First-principles data

Task: estimate the r2SCAN+rVV10 result for thallic phosphate (TlPO$_{4}$) [Cmcm].
Answer: volume per atom 12.9 Å3/atom
In experiments on it, the volume is 12.73 Å³/atom (diffraction).

Task: estimate the r²SCAN result for Zr2I3Br3 [P-62m].
Answer: volume per atom 38.7 Å3/atom

Task: estimate the r²SCAN result for SmMnCoSiC [Cmc2$_{1}$].
Answer: volume per atom 14.1 Å3/atom

Task: estimate the r2SCAN+rVV10 result for CoSeCl [P$\bar{3}$m1].
Answer: volume per atom 18.7 Å3/atom

Q: What does PBE give for Li$_{3}$F$_{5}$ [P4$_{2}$/m]?
A: The volume per atom is 10.6 Å3/atom.

Q: What does r²SCAN give for YFe$_{2}$AsN [Cmcm]?
A: The volume per atom is 14.1 Å3/atom.

Task: estimate the PBE result for spinel mercury thiochromite.
Answer: volume per atom 19.7 Å3/atom

Q: What does r2SCAN+rVV10 give for technetium(III) bromide (TcBr$_{3}$) [P6$_{3}$/mcm]?
A: The volume per atom is 27.7 Å3/atom.
Experimentally, TcBr3 (Pmmn) has a volume of 26.39 Å³/atom (149 K, diffraction).

Q: What does PBEsol give for Na$_{3}$Li$_{5}$F$_{8}$ [F222]?
A: The volume per atom is 9.8 Å3/atom.

Task: estimate the LAK result for Li$_{6}$AlP$_{3}$ [Cm].
Answer: volume per atom 15.0 Å3/atom

Q: What does PBE give for zinc(II) sulfate (ZnSO$_{4}$) [Pc]?
A: The volume per atom is 15.7 Å3/atom.
In the lab, ZnSO4 (Pnma) shows a volume of 11.55 Å³/atom (diffraction).

Task: estimate the r²SCAN result for Rb$_{2}$NiP$_{2}$ [Ibam].
Answer: volume per atom 28.8 Å3/atom

Task: estimate the r2SCAN+U result for Li$_{6}$Mn$_{3}$Sn$_{5}$O$_{16}$ [Pc].
Answer: volume per atom 11.5 Å3/atom

Q: What does PBE give for RhBi$_{3}$ [Pnma]?
A: The volume per atom is 28.1 Å3/atom.

Q: What does PBE give for Rb3Au3PbSb [R3m]?
A: The volume per atom is 36.6 Å3/atom.

Q: What does r²SCAN give for CaNiF$_{6}$ [R$\bar{3}$]?
A: The volume per atom is 12.8 Å3/atom.